Computed values

HSE06 run on Cs2TaBr6(0001) slab (space group P-3m1), 18.8 Å thick finished: calculated energy gap = 0.00 eV
BEEF-vdW run on Ta2Co (space group I4/mcm), Nb_Ta defect, 1 out of 16 finished: average DOS within approximately ±0.4 eV of the Fermi level = 0.957 states/eV per atom
HSE06 run on MnFe2Ni2(0001) slab (space group R-3m), 12.0 Å thick (remark: doubtful: it includes the strain energy of another functional's geometry) finished: specific surface energy = 2.16 J/m^2
HSE06 run on AlB2-type molybdenum diboride finished: average DOS within approximately ±0.4 eV of the Fermi level = 0.405 states/eV per atom
DD-r²SCANH run on GaAl5Sb6 (space group R3), neutral Ga-on-Al antisite (site 2 of 3), 48-atom cell finished: calculated widest band gap in the vicinity of the Fermi level = 1.423 eV, calculated E_gap (HOMO-LUMO) = 1.423 eV
HISS run on Co5Si (space group P4/mmm) (remark: doubtful: the cells may be in different spin or electronic states, so their differences needn't come from the stated change) finished: average DOS within approximately ±0.2 eV of the Fermi level = 0.333 states/eV per atom, spin polarization P close to the Fermi level = -38.26 %, largest local spin magnetic moment μ_spin = 2.167 μ_B
HSE12s run on Au2AgZn4 (space group R-3m) finished: calculated energy gap = 0.00 eV
r²SCAN+SOC run on Ti4AgZn(110) slab (space group P4/mmm), 8.3 Å thick (remark: doubtful: it includes the strain energy of another functional's geometry) finished: specific surface energy = 2.10 J/m^2
r²SCAN+SOC run on TaIr2 (space group I4_1/amd) finished: calculated energy gap = 0.00 eV
PBEsol+DMFT run on Na4Zn2FeCuF12 (space group Cm) finished: maximum long-time d-shell magnetic moment in the paramagnetic phase = 3.888 μ_B, maximum instantaneous local moment of a d shell = 3.901 μ_B
r2SCAN run on Sc6O4N (space group C2) finished: mean bond length at the N site for 6-fold coordination = 2.191 Å, mean bond length at the O site for 6-fold coordination = 2.234 Å
HSE06 run on Zr2TiZn3 (space group P4/mmm), (101) surface, 6.1 Å film finished: calculated energy gap = 0.00 eV
sX-LDA run on Hf3GeO8 (space group P2/m), Ge_Hf× defect (site 2 of 2), 24 atoms/cell finished: calculated widest band gap in the vicinity of the Fermi level = 3.346 eV, calculated E_gap (HOMO-LUMO) = 3.346 eV
BEEF-vdW run on Ca6SnSiNF (space group F-43m) finished: volume per atom = 23.2 Å3/atom
LDA run on Sc5BiTe4(010) slab (space group Immm), 8.8 Å thick (remark: doubtful: it includes the strain energy of another functional's geometry) finished: specific surface energy = 0.57 J/m^2
HSE06 run on ordered PbSe0.5Te0.5(100) slab (space group Pmn2_1), 4.5 Å thick finished: calculated energy gap = 1.82 eV [measured: bulk PbSe0.5Te0.5 (alloy, Fm-3m): band gap 0.3 eV (300 K, optical gap)]
evGW0@r²SCAN run on SrPdSe2 (space group Cmcm) finished: calculated energy gap = 0.86 eV
optPBE-vdW run on Mg3Ir2RhSn3 (space group P-62m), Rh_Ir× defect, 27 atoms/cell finished: average DOS within approximately ±0.4 eV of the Fermi level = 0.485 states/eV per atom
rSCAN run on Mg2SiO4 (magnesium orthosilicate) (space group P-3m1), Bi_Si defect, 1 out of 6 (remark: doubtful: it includes the strain energy of another functional's geometry) finished: energy of substitution = 8.26 eV
r2SCAN run on Pt2CoPdNi4Si4 (space group I4mm) finished: formation energy per atom = -0.57 eV atom⁻¹
PET-OMat-S (machine-learned potential) run on Li2CaAg2P2 (space group R-3m) finished: lowest zone-centre optic mode frequency (negative when imaginary) = 63.46 1/cm
vdW-DF-cx run on Ag2B2SSe3 (space group C2) finished: calculated direct band gap = 1.930 eV
PBEsol run on Sc4PS4 (space group I4/m), v_S× defect, 36 atoms/cell finished: average DOS within approximately ±0.4 eV of the Fermi level = 0.342 states/eV per atom
r²SCAN+SOC run on CaPdBN (space group P4/nmm), (100) surface, 5.6 Å film (remark: doubtful) finished: WF = 3.34 eV
r²SCAN+D3(BJ) run on HoSI (space group Pmmn) finished: volume per atom = 33.9 Å3/atom
PBEsol run on full-Heusler TiNi2Sn, Si_Sn defect, 1 out of 8 finished: energy of substitution = -1.03 eV
HSE06 run on Ti3CrN4 (space group R-3m), (11-20) surface, 5.9 Å film finished: net spin moment = 0.33 μ_B/atom
HSE06+D3(BJ) run on Hf3TaSe8 (space group P-3m1), Ta_Hf× defect (site 1 of 2), 36 atoms/cell finished: average DOS within approximately ±0.4 eV of the Fermi level = 0.267 states/eV per atom
r²SCAN+rVV10 run on alpha-tin selenide (space group Pnma) finished: electron band mass = 0.22 m₀
HSE06 run on NbIr3 (space group Pm-3m), (311) surface, 3.5 Å film finished: WF = 4.52 eV
HSE06+D3 run on MgBrAt (space group C2/m), two-dimensional structure, 1-layer finished: calculated energy gap = 3.94 eV
r2SCAN run on In3Ga3N5As (space group P3m1) finished: a-axis lattice constant = 3.479 Å, unit-cell parameter c = 17.38 Å